Simulation summary

## AlAs2B [R3m], Ge substitutional on B, 1 in every 7 substituted
PBE+D3 results
substitution energy: -0.49 eV

## Cl5Eu4F3 [P-43m]
SevenNet-l3i5 (machine-learned potential) results
remark: doubtful: the cell and its end members may not have kept one structure
energy relative to the composition-weighted average of EuF2 and EuCl2 in their Fm-3m forms: 124.8 meV per atom

## Ga2In2SSe3 [P3m1], Zn substitutional on Ga (site 2 of 2), 1 in every 8 substituted
r2SCAN+rVV10 results
remark: doubtful
substitution energy: 0.64 eV

## O4ReW, 2D sheet
DFT (PBEsol) results
unit-cell edge length a: 2.881 Å
lattice parameter b: 4.765 Å
avg. NN distance r_NN: 2.037 Å
thickness between the outermost atoms: 2.481 Å
mean separation ⟨d⟩ between rhenium and its 6 closest neighbors: 2.054 Å

## Si2CGe [R3m], neutral Ge vacancy, 28-atom cell
DFT-LDA results
avg. 1NN radial relaxation around the defect (+ outward, − inward): -0.353 Å
maximum atomic displacement in the host lattice: 0.509 Å

## Ge2W (100) [I4/mmm], 5.0 Å thin film
DFT (PBEsol) results
remark: doubtful: it includes the strain energy of another functional's geometry
surface formation energy: 1.95 J/m2

## ZrTiSi2 [Pmn21], Ga substituting for Si (next to 2 Si, 3 Ti and 4 Zr), 1 in 16
DFT (PBEsol) results
electronic density of states near the Fermi level (within about 0.4 eV): 0.386 states/eV per atom

## Sc7Cl10 [C2/m], O substituting for Cl (site 2 of 5), 1 in 20
DFT (PBEsol) results
electronic density of states near the Fermi level (within about 0.4 eV): 0.538 states/eV per atom

## Ni, (111) film, about 14 Å thick, with Ru for the outermost Ni
DFT-LDA results
electronic density of states near the Fermi level (within about 0.2 eV): 1.592 states/eV per atom
electron spin polarization in an energy window around E_F: -33.37 %
highest spin magnetic moment among all atomic sites: 0.524 μ_B

## Ca3F8Pb [P4/mmm], Au substitutional on Pb, 1 in every 4 substituted
r2SCAN meta-GGA results
total spin magnetic moment of the cell: 1 μ_B
highest spin magnetic moment among all atomic sites: 0.632 μ_B

## Ru2Si [Pnma]
DFT (PBEsol) results
electronic density of states near the Fermi level (within about 0.4 eV): 0.768 states/eV per atom

## AsTi [P6_3/mmc]
DFT (PBE) results
unit-cell edge length a: 3.653 Å
c lattice constant: 12.10 Å
calculated density: 5.831 g/cm^3
avg. NN distance r_NN: 2.569 Å
minimum atomic pair distance r_min: 2.542 Å
experiment: a = 3.643, c = 12.056 Å (hexagonal TiP-type, 300 K, powder XRD)

## SSeSn, neutral vacant Se site in a sheet, 36-atom supercell, elemental reference states
r2SCAN meta-GGA results
remark: doubtful: it includes the strain energy of another functional's geometry
defect formation enthalpy ΔH_f: 2.17 eV

## Ge6SSe6Sn2Te [Cm]
rVV10 results
m_h* (harmonic average over directions): 0.438 m_e
energy relative to the composition-weighted average of SnGe3SSe3 and SnGe3TeSe3 in their Pm forms: 2.161 meV per atom

## Al4OsRu [C2/m]
MS2 results
remark: doubtful: it includes the strain energy of another functional's geometry
heat of formation: -0.64 eV/atom

## Hf2Zr4Ni3Pt3Ge6 [P-4m2]
r2SCAN meta-GGA results
heat of formation: -0.95 eV/atom

## InGa3Sb4 [R3m], (11-20) surface, 6.7 Å film
DFT (PBE) results
surface formation energy: 0.41 J/m2

## GeMgO4Sn2 [Pm]
r2SCAN+rVV10 results
atomic volume: 16.2 A^3/atom

## As4Ga5Sb [R3m]
DFT (PBEsol) results
heat of formation: -0.25 eV/atom

## HfO4Zr (010) [Pmmn], 5.4 Å thin film
HSE06@PBE results
ionization energy: 5.90 eV

## InAlSb2 [R3m], Ge substituting for Sb (next to 3 Al and 1 In), 1 in 14
DFT (PBEsol) results
computed widest band gap in the vicinity of the Fermi level: 0.420 eV
computed occupied-unoccupied gap: 0.000 eV

## HSi [P-3m1], 2D sheet, thickness of 2 layers
HSE06@PBE results
ionization energy: 5.52 eV

## AlCu2GaS4 [P-3m1], neutral vacant Ga site, simulation box of 32 atoms
DFT (PBE) results
computed widest band gap in the vicinity of the Fermi level: 0.728 eV
computed occupied-unoccupied gap: 0.000 eV

## GeSiN2O [P21], (100) surface, 9.7 Å film
MACE-MPA-0 (machine-learned potential) results
surface formation energy: 1.59 J/m2

## Co3H4Ni [Pm-3m]
vdW-DF-cx results
electronic density of states near the Fermi level (within about 0.4 eV): 0.829 states/eV per atom
electron spin polarization in an energy window around E_F: -59.26 %
highest spin magnetic moment among all atomic sites: 0.979 μ_B

## chalcopyrite AgGaSe2 (110) [I-42d], 8.6 Å thin film
DFT (PBE) results
conduction band minimum below the vacuum level: 4.37 eV

## Bi2Ga3InPSb [Cm]
DFT (PBEsol) results
remark: doubtful: it includes the strain energy of another functional's geometry
energy relative to the composition-weighted average of InGa3PSb3 and InGa3PBi3 in their R3m forms: 4.402 meV per atom

## NbSi4W [C2/m], Ga substitutional on Si (next to 2 Nb, 5 Si and 3 W), 12.5% Ga substitution
DFT (PBE) results
electronic density of states near the Fermi level (within about 0.4 eV): 0.307 states/eV per atom

## Cl2O2PbSn [Pc]
rev-vdW-DF2 results
heat of formation: -1.34 eV/atom

## Al4AsP3 [Amm2], Pb substitutional on Al (next to 1 As and 3 P), 1 in every 16 substituted
DFT (PBE) results
substitution energy: 2.38 eV

## NiIBr [R3m], sheet, 2 layers
DFT-LDA results
highest spin magnetic moment among all atomic sites: 0.000 μ_B

## bcc Fe (111), 4.0 Å thin film
DFT (PBEsol) results
net magnetic moment μ: 2.61 Bohr magnetons per atom